First-principles data

Compound	Space group	Case	Method	Remark	Result	measured
(100)-oriented AgCd2AlSe4 surface	I-42m, no. 121	6.0 Å film	HISS	-	calculated direct band gap 2.592 eV	-
(100)-oriented K5AuCl4 surface	C2/m, no. 12	12.9 Å film	hybrid DFT (HSE06)	-	calculated direct band gap 3.721 eV	-
MgPb4Se5	C2/m	(100) surface, 12.2 Å film	HISS+SOC	-	calculated direct band gap 1.248 eV	-
(110)-oriented MgSnBi2 surface	I-42d, no. 122	9.5 Å film	HSEsol	-	calculated direct band gap 0.930 eV	-
(001)-oriented Ca2WO5 surface	C2, no. 5	21.5 Å film	hybrid DFT (HSE06)	-	calculated direct band gap 5.204 eV	-
(100)-oriented NaAcPb2S4 surface	I4/mmm, no. 139	14.8 Å film	HSEsol	-	calculated direct band gap 1.581 eV	-
Li2GeF6	P42/mnm	(101) surface, 8.1 Å film	r2SCAN+rVV10	-	calculated direct band gap 7.444 eV	-
TlAt	Fm-3m, no. 225	-	HISS	-	calculated direct band gap 2.371 eV	-
ScTaO4	P2/m, no. 10	2D form, 3 layers	HSE06+D3(BJ)	-	calculated direct band gap 5.105 eV	-
CsH2N	-	(110) thin film, about 10 Å thick (on the ordered crystal's own axes)	DFT (PBEsol)	-	calculated direct band gap 1.794 eV	-
Zn2AlNO2	Cmc21, no. 36	-	hybrid DFT (HSE06)	-	calculated direct band gap 3.277 eV	-
FrLiMgTe2	I-4m2	(100) surface, 6.9 Å film	DFT (PBEsol)	doubtful: the cells may differ in a second way, such as a distortion that only some of them made, so their differences needn't come from the stated change	calculated direct band gap 1.339 eV	-
La2Ti2O7	-	(110) thin film, about 12 Å thick (on the ordered crystal's own axes)	HISS	-	calculated direct band gap 6.184 eV	-
Sr2ZnO3	C2/c, no. 15	-	hybrid DFT (HSE06)	-	calculated direct band gap 4.175 eV	-
Hf2Ti2SnS10	C2/m, no. 12	-	HSE12s	-	calculated direct band gap 1.594 eV; harmonic mean of the directional hole effective masses 0.750 m_e	-
SnPt3S8	P2/m, no. 10	2D form, 1 layer	DFT (LDA)	-	calculated direct band gap 1.572 eV	-
CsBiSTe	R3m, no. 160	-	hybrid DFT (HSE06)	-	calculated direct band gap 2.014 eV	-
PbSbO2I	P21/m, no. 11	-	hybrid DFT (HSE06)	-	calculated direct band gap 3.231 eV; harmonic mean of the directional hole effective masses 1.056 m_e	PbSbO2I (alloy, I4/mmm): band gap = 2.48 eV (UV/Vis diffuse reflectance)
Mo2Se3Te	P2/m, no. 10	2D form, 1 layer	HSE12s	-	calculated direct band gap 1.785 eV	Mo2Se3Te (alloy, P63/mmc): optical gap = 1.42 eV (1 layer, photoluminescence peak)
(010)-oriented Ba2MgAl2As4 surface	C2/m, no. 12	8.1 Å film	hybrid DFT (HSE06)	-	calculated direct band gap 0.704 eV	-
TiSnS3Se	Pm, no. 6	-	HISS	doubtful: the step to a band edge, which was taken from another method's bands, may not hold here	calculated direct band gap 1.537 eV	-
(010)-oriented Ag2CdGeSe3Te surface	Cm, no. 8	16.8 Å film	GAM	-	calculated direct band gap 0.750 eV	-
(010)-oriented Ag2HgGeSSe3 surface	Cm, no. 8	16.6 Å film	DFT (r2SCAN)	-	calculated direct band gap 0.878 eV	-
AgAlSe2	P3m1, no. 156	-	PBEsol+D3	-	calculated direct band gap 0.951 eV	AgAlSe2 (I-42d): band gap = 2.5 eV